Simulation summary

## In$_2$AlP$_2$Sb (space group I4mm, No. 107)
GGA-PBE results
mean density of states in a window of roughly ±0.2 eV centred on E$_F$: 0.337 states/eV per atom

## pyrite-type SnO$_2$ (space group Pa-3, No. 205), P = 6 GPa
MACE-MPA-0 (machine-learned potential) results
mean atomic volume: 11.1 Å³ per atom
experiment: SnO2 (P42/mnm) at ambient pressure: volume 11.92 Å³/atom (diffraction)

## CsAu3Se2 (space group P-3m1), -0.75% biaxial strain in the (10-10) plane
GGA-PBEsol results
static dielectric constant: 9.5

## cubic K$_3$Bi, uniaxially strained by -1% along [110]
PBE0 results
calculated lowest direct bandgap: 1.389 eV